DFT results

| Crystal | Space group | System | Theory | Remark | Result | measured |
|---|---|---|---|---|---|---|
| GeZrO4 | R-3m | - | SevenNet-0+D3(BJ) (machine-learned potential) | - | formation energy -2.27 eV per atom | - |
| Be3MgS2Te2 | R3m | - | PBEsol+D3(BJ) | - | atomic volume 19.6 Å³/atom | - |
| lanthanum aluminum carbide LaAl3C3 | P63/mmc | - | GGA-PBEsol | - | unit-cell edge length a 3.473 angstrom; length of lattice vector c 17.83 angstrom; density 4.563 g/cc; ⟨dNN⟩ 2.132 angstrom; d_min(C–first shell) 2.001 angstrom; longest center-to-vertex distance in the C coordination polyhedron 2.115 angstrom | - |
| LiF | Fm-3m | - | GGA-PBEsol | without LO-TO splitting | highest optical phonon frequency at Γ 329 cm-1 | highest zone-centre phonon = 305.2 cm⁻¹ |
| GeSi2C2Sn | Cm | -1% uniaxial strain along [001] | GGA-PBEsol | - | DOS within ~0.2 eV of EF 0.099 states/eV per atom; energy relative to the unstrained structure 0.653 meV atom⁻¹; uniaxial stress (tension positive) -1.385 GPa | - |
| platinum nickel germanide PtNiGe2 | Pmn21 | +1% biaxial strain in the (001) plane | GGA-PBEsol | - | atomic volume 14.9 Å³/atom | - |
| Cu2NiZr2F14 | C2/m | - | PBE+U | - | highest spin moment of any atom 1.850 μ_B | - |
| Eu10Ru6Ga3Al intermetallic | R3 | - | PBE+U | - | atomic volume 25.4 Å³/atom | - |
| potassium lithium bismuth oxide KLiBi2O6 | R32 | -3% uniaxial strain along [1-100] | DFT-LDA | - | computed Eg (direct) 0.249 eV | - |
| BiPN2Cl4 | Cm | - | DFT-LDA | doubtful | hole effective mass mh* harmonically averaged over directions 3.194 m0 | - |
| hafnium zirconium sulfide HfZrS4 | - | 2D sheet | DFT-LDA | - | ionization potential (IP) 6.45 eV | - |
| lead magnesium molybdenum oxide Pb2MgMoO6 | I4/m | -1% biaxial strain in the (001) plane | DFT-LDA | - | atomic volume 12.1 Å³/atom | - |
| HfO2 | P42/nmc | +1.5% biaxial strain in the (001) plane | rVV10 | - | computed Eg (direct) 4.463 eV | unstrained HfO2 (phase not stated): smallest direct gap = 5.9 eV |
| scandium bismuth iron oxide ScBi2FeO6 | R3 | - | PET-OMat-S (machine-learned potential) | without LO-TO splitting | highest optical phonon frequency at Γ 633 cm-1 | - |
| cobalt indium telluride Co3In2Te2 | R-3m | - | DFT-LDA | doubtful: it includes the strain energy of another functional's geometry | formation energy 0.11 eV per atom | - |
| aluminium nitride (AlN) | Fm-3m | - | PET-OMAD-S (machine-learned potential) | - | longitudinal sound velocity vl (polycrystalline) 11.55 km/s; transverse sound velocity vt of the polycrystalline aggregate 7.354 km/s; ΘD (elastic) 1190 K | AlN (P63mc): longitudinal speed of sound = 10400 m/s (single crystal, thickness extensional mode); AlN (hexagonal, P63mc): Debye temperature = 903 K (from elastic constants, from single-crystal elastic constants); AlN (wurtzite, P63mc): transverse speed of sound = 6333 m/s |
| B2 AlRu | Pm-3m | - | WC | - | DOS within ~0.2 eV of EF 0.793 states/eV per atom; Fermi velocity averaged over the Fermi surface 5.562 10⁵ m/s | - |
| lanthanum iron phosphide LaFe2P2 | I4/mmm | -1.6% biaxial strain in the (001) plane | MACE-MPA-0 (machine-learned potential) | - | atomic volume 15.6 Å³/atom | - |
| mercury zinc telluride HgZnTe2 | P3m1 | - | DFT-LDA | - | frequency of the lowest Γ-point optical mode (negative values denote imaginary frequencies) 26.67 cm-1 | - |
| Sr3PbF8 | Cmmm | - | GGA-PBE | - | effective mass of electrons 0.98 m0 | - |
| molybdenum chromium nitride Mo2CrN3 | Cmc21 | -1.2% biaxial strain in the (001) plane | GGA-PBEsol | - | computed band gap 0.00 eV | - |
| NiPtAsI | P3m1 | - | GGA-PBEsol | - | atomic volume 18.9 Å³/atom | - |
| CoPt2Ni intermetallic | P3m1 | +3% biaxial strain in the (0001) plane | EAM (force field) | - | atomic volume 13.3 Å³/atom | - |
| PtSiCSn | R3m | at 8 GPa | rev-vdW-DF2 | - | atomic volume 14.7 Å³/atom | - |
| indium(III) phosphide (InP) | P63/mmc | - | GGA-PBE | - | compression modulus 71 GPa | InP (F-43m): bulk modulus = 71 GPa (from measured elastic constants) |
| LiCaHSnO4 | P21 | - | PBE+D3(BJ) | - | effective mass of electrons 0.46 m0 | - |
| cadmium tin oxide CdSnO2 | P4mm | - | TASK | - | computed band gap 1.21 eV | - |
| gold copper germanide AuCu3Ge4 | P2/m | - | PW91 | - | DOS within ~0.2 eV of EF 0.348 states/eV per atom | - |
| InBNSb | R3m | - | DFT-LDA | - | DOS within ~0.2 eV of EF 0.125 states/eV per atom | - |
| Ge3Sn | P2/m | - | PET-OMat-S (machine-learned potential) | - | atomic volume 27.0 Å³/atom | - |
| PbSb | P4/mmm | - | r2SCAN+rVV10 | doubtful | Fermi velocity averaged over the Fermi surface 11.49 10⁵ m/s | - |
| wurtzite cadmium(II) selenide | - | +0.8% biaxial strain in the (0001) plane | GGA-PBEsol | - | frequency of the lowest Γ-point optical mode (negative values denote imaginary frequencies) 31.70 cm-1 | - |